crystal & space group & system & functional & remark & result & experimental value \\
\hline
Ir-Pt-Co-Al compound IrPtCoAl$_{3}$ & No. 99 & -0.8% uniaxial strain along [100] & PET-OMat-S (machine-learned potential) & - & volume 13.4 Å³ per atom & - \\
TaW$_{3}$CN$_{3}$ & No. 8 & - & PET-OMAD-S (machine-learned potential) & without LO-TO splitting & highest zone-center phonon 741 cm⁻¹ & - \\
HfNI & - & isolated sheet & HSEsol & - & calculated band gap 1.77 eV & - \\
Pd-Ag-Au-Sn compound PdAg$_{3}$Au$_{2}$Sn$_{2}$ & No. 6 & on the lattice of PdAg3Cu2Sn2 & GGA-PBE & - & calculated band gap 0.00 eV & - \\
Pd-Ni-In compound PdNiIn$_{3}$ & No. 156 & +1.5% uniaxial strain along [0001] & GGA-PBEsol & - & mean transverse strain -0.397 % & - \\
Fe$_{4}$GeSi$_{3}$ & No. 146 & - & MACE-MPA-0 (machine-learned potential) & - & lowest optical phonon at the zone centre (negative if imaginary) 155.7 cm⁻¹ & - \\
Zn4SSeTe2 & P3m1 & - & r²SCAN & - & calculated smallest direct gap 0.957 eV & - \\
rubidium copper oxide RbCuO & No. 139 & - & PET-OMAD-S (machine-learned potential) & - & volume 21.4 Å³ per atom & volume = 22.04 Å³/atom (diffraction) \\
PdTeSe & No. 14 & +1.6% uniaxial strain along [001] & SevenNet-0 (machine-learned potential) & doubtful: this method may have relaxed the cell to another structure than the given one & energy relative to the unstrained cell 0.344 meV/atom; uniaxial stress, positive in tension 0.297 GPa & - \\
Co-Pd compound Co$_{3}$Pd & No. 12 & - & MACE-MPA-0 (machine-learned potential) & - & lowest optical phonon at the zone centre (negative if imaginary) 112.4 cm⁻¹ & - \\
MnFePdNi5 & P4/mmm & -2.25% biaxial strain in the (001) plane & DFT-LDA & - & density of states within about 0.2 eV of the Fermi level 0.868 states/eV per atom; spin polarisation near the Fermi level -23.70 %; largest spin moment on one atom 2.921 μB & - \\
potassium bismuth hafnium oxide KBiHf$_{2}$O$_{6}$ & No. 38 & - & GGA-PBE & doubtful: it includes the strain energy of another functional's geometry & formation energy -2.72 eV per atom & - \\
Co-Cu-Sn compound Co$_{3}$Cu$_{3}$Sn$_{2}$ & No. 38 & - & RPBE & - & density of states within about 0.2 eV of the Fermi level 0.965 states/eV per atom; spin polarisation near the Fermi level -46.73 %; largest spin moment on one atom 1.099 μB & - \\
Li3Ag & I4/mmm & - & GGA-PBE & - & volume 17.0 Å³ per atom & - \\
sodium mercury oxide Na$_{2}$HgO$_{2}$ & No. 139 & +2.4% biaxial strain in the (001) plane & GGA-PBE & - & strain normal to the (001) plane -0.591 % & - \\
scandium indium nitride ScInN$_{2}$ & No. 166 & -2.25% uniaxial strain along [0001] & r²SCAN & - & mean electronic relative permittivity 8.054 & - \\
antiperovskite Na$_{3}$OCl & - & - & r²SCAN & - & volume 17.8 Å³ per atom & volume = 18.18 Å³/atom (diffraction) \\
W$_{2}$SeTe$_{3}$ & No. 187 & - & rev-vdW-DF2 & - & volume 24.4 Å³ per atom & - \\
CrSBr & - & isolated sheet, +1.2% uniaxial strain in its plane, at right angles to a shortest lattice vector & PBEsol+U & - & magnetic moment 1.00 μB per atom & - \\
gallium aluminum oxide GaAl$_{3}$O$_{6}$ & No. 155 & - & GGA-PBEsol & - & formation energy -2.84 eV per atom & - \\
molybdenum iron boride MoFeB$_{8}$ & No. 12 & -1.5% uniaxial strain along [010] & GGA-PBE & - & density of states within about 0.2 eV of the Fermi level 0.117 states/eV per atom; energy relative to the unstrained cell 2.658 meV/atom; uniaxial stress, positive in tension -6.945 GPa & - \\
BeSO$_{4}$ & No. 216 & - & GGA-PBE & without LO-TO splitting & highest zone-center phonon 1157 cm⁻¹ & - \\
FeSi-type RuSi & - & at 4.5 GPa & GGA-PBE & - & shear modulus (Hill average) 108.2 GPa; Young's modulus (Hill average) 281.0 GPa; elastic constant C11 329.3 GPa; elastic constant C12 183.5 GPa; elastic constant C44 141.1 GPa & - \\
MnRuCo$_{2}$Pt$_{2}$Ni$_{2}$ & No. 123 & -3.6% biaxial strain in the (001) plane, other dimensions held & GGA-PBE & - & magnetic moment 1.02 μB per atom & - \\